MgSiN2 in R3m, rhombohedral was studied in GW (G₀W₀@PBE), where its theoretical bandgap equals 3.13 eV. When MgSiN2 (Pna21) is measured, the band gap is 5.6 eV (X-ray emission and absorption).

Sr3CdFe2O6 in C2/m (+1.6% biaxial strain in the (100) plane) was studied in SCAN, where its near-Fermi-level density of states (DOS, window half-width ≈ 0.4 eV) equals 0.148 states/eV per atom, its spin polarization near the Fermi level equals -9.68 % and its largest single-site spin moment (m_max) equals 3.487 Bohr magnetons.

Al4PAs3 in P-4m2, tetragonal was studied in PBEsol, where its bulk modulus B equals 76 GPa.

Hf2ZrTiSi4 in Pm, monoclinic (-1.6% (010) biaxial strain) was studied in PET-OMAD-S (machine-learned potential), where its volume per atom equals 16.1 Å^3/atom.

Sn3SiGe4 in P-43m, cubic was studied in PET-MAD-S 1.6 (machine-learned potential), where its volume per atom equals 26.9 Å^3/atom.

Within LDA, Ba2TiSnO6 in P4/mmm (-2% biaxial strain in the (110) plane) is found to have an average in-plane stress (σ_xx + σ_yy)/2 (tensile > 0) of -8.078 GPa.

elpasolite Rb2NaYF6 was studied in r²SCAN, where its electron effective mass equals 0.51 mₑ.

Sc3AlN4 in Cmmm, orthorhombic (-1% uniaxial strain parallel to [001]) was studied in LDA, where its volume per atom equals 10.2 Å^3/atom.

HfSi3O8 in Fmm2, orthorhombic was studied in GLLB-SC, where its theoretical bandgap equals 9.49 eV.

Zn2STe in R3m, rhombohedral was studied in PBE, where its volume per atom equals 24.6 Å^3/atom.

Within MACE-MPA-0 (machine-learned potential), AsNbO4 in Pna21, orthorhombic (+1.6% uniaxial strain parallel to [001]) is found to have a total energy per atom referenced to zero strain of 1.379 meV/atom and a stress along the uniaxial loading direction (positive for tension) of 1.890 GPa.

ε-GaTe in P-6m2 was studied in LDA, where its theoretical bandgap equals 0.21 eV. When GaTe (layered, C2/m) is measured, the band gap is 1.8 eV (0 K).

LaScO3 in I4/mcm, tetragonal was studied in PBE, where its minimum optical phonon frequency ω_min at the Γ point (imaginary modes negative) equals -160.8 cm^-1.

Within PET-OMat-S (machine-learned potential), TiWC in P3m1, trigonal is found to have a volume per atom of 12.7 Å^3/atom.

Within revTPSS, Ga2PSb in R3m (-3% biaxial strain in the (0001) plane) is found to have a near-Fermi-level density of states (DOS, window half-width ≈ 0.2 eV) of 0.052 states/eV per atom, a total energy per atom referenced to zero strain of 19.53 meV/atom and an average in-plane stress (σ_xx + σ_yy)/2 (tensile > 0) of -4.462 GPa.

Within PBE, Sc3Co2Ge3 in Cmcm, orthorhombic is found to have a total magnetic moment per atom of 0.00 μ_B/atom.

Within PBE, InGa3Al2N6 in Cm (+1% biaxial strain in the (001) plane, other dimensions held) is found to have an electron effective mass of 0.18 mₑ.

Mn2PtNi5 in P4/mmm, tetragonal (-1% uniaxial strain parallel to [100]) was studied in PBEsol, where its unit-cell parameter c equals 7.137 Å, its mass density equals 10.86 g/cm3, its average nearest-neighbor distance equals 2.484 Å, its minimum first-shell coordination distance d_min of Pt equals 2.532 Å, its first-shell Pt bond distance (max.) equals 2.586 Å and its average lateral strain equals 0.373 %.

Within PBE, NbSiC2 in P3m1, trigonal (remark: doubtful: it includes the strain energy of another functional's geometry) is found to have an E_form of 0.01 eV per atom.

Within PET-MAD-S 1.6 (machine-learned potential), InAl2P2As in Imm2, orthorhombic is found to have a bulk modulus B of 71 GPa.

Within SevenNet-0 (machine-learned potential), TaSiC2 in P63mc, hexagonal (remark: doubtful: it relaxed to a cell whose proportions differ from the given one's by over 8%) is found to have a single-crystal elastic constant C44 of 71.37 GPa.

Within r²SCAN, MoNbS4 in P-6m2, hexagonal is found to have a near-Fermi-level density of states (DOS, window half-width ≈ 0.2 eV) of 0.450 states/eV per atom.

Within RPBE+D3, CuAu-ordered Ga2AsSb in P-4m2 (remark: without LO-TO splitting) is found to have a highest Γ-point phonon frequency of 228 cm^-1.

h-BN (-0.8% uniaxial strain parallel to [11-20]) was studied in rev-vdW-DF2, where its total energy per atom referenced to zero strain equals 1.568 meV/atom and its stress along the uniaxial loading direction (positive for tension) equals -6.824 GPa.

Within PBE0@PBE, CdZnSe2 in R3m, rhombohedral is found to have a theoretical bandgap of 2.32 eV. As measured, CdZnSe2 (alloy, F-43m) has a band gap of 2.1 eV (experimental value quoted from Adachi's 2009 compilation).

Mg3Bi2 in Pn-3m was studied in PBEsol, where its E_form equals -0.10 eV per atom. Experiment gives Mg3Bi2 (P-3m1) a formation enthalpy of -36.5 kcal/mol.

CaCoF5 in C2/c was studied in PBE+U, where its largest single-site spin moment (m_max) equals 3.260 Bohr magnetons.

A 2D sheet of Sb2SeTe2 (-0.75% uniaxial strain along the shortest lattice vector) was studied in r2SCAN+D3(BJ) (remark: doubtful), where its IP equals 5.07 eV.

Tb2Co21B6 in Fm-3m, cubic was studied in PBE, where its volume per atom equals 10.5 Å^3/atom.

Within LDA, Fe3CoNi8 in P2/m, monoclinic (+1.5% uniaxial strain parallel to [001]) is found to have a near-Fermi-level density of states (DOS, window half-width ≈ 0.4 eV) of 0.829 states/eV per atom, a spin polarization near the Fermi level of -58.51 % and a largest single-site spin moment (m_max) of 3.022 Bohr magnetons.

Within PBEsol, CrIr3Si4 in R3, rhombohedral is found to have a mass density of 11.77 g/cm3, an average nearest-neighbor distance of 2.370 Å, a lattice constant a of 6.691 Å, a unit-cell parameter c of 8.087 Å and a mean distance d_avg of the 13 nearest atoms from the Ir site of 2.700 Å.

RbTcO4 in I41/a, tetragonal (under an applied pressure of 3 GPa) was studied in PET-OMat-S (machine-learned potential), where its volume per atom equals 17.6 Å^3/atom. In experiments on RbTcO4 (I41/a) at ambient pressure, the volume is 18.70 Å³/atom (diffraction).